First-principles data

With r²SCAN, we obtain for In4Al3N7 in R3m a V/N of 13.3 Å³/atom.
Calculations on InGaAlBP4 in I-4 with GFN1-xTB (tight binding) yield a V/N of 20.0 Å³/atom.
With MACE-MPA-0 (machine-learned potential), we obtain for Sn6SiO8 in F-43m (5 GPa) a V/N of 16.6 Å³/atom. As measured, Sn6SiO8 (P63mc) at ambient pressure has a volume of 18.77 Å³/atom (diffraction).
Calculations on Cu3S2 in R32 with r2SCAN+SOC yield a V/N of 15.1 Å³/atom.
With MACE-MPA-0 (machine-learned potential), we obtain for ordered CdSe0.5S0.5 in Cmmm a V/N of 29.6 Å³/atom.
Calculations on indium(II) selenide in C2/m with vdW-DF2 yield a V/N of 32.5 Å³/atom.
With r2SCAN+SOC, we obtain for K3YV2O8 in P-3m1 a V/N of 16.3 Å³/atom. In the lab, K3YV2O8 (P-3m1) shows a volume of 16.37 Å³/atom (293 K, diffraction).
With HSE, we obtain for copper dialuminide in Cmcm a V/N of 14.7 Å³/atom. Measurements on CuAl2 (I4/mcm) find a volume of 14.96 Å³/atom (diffraction).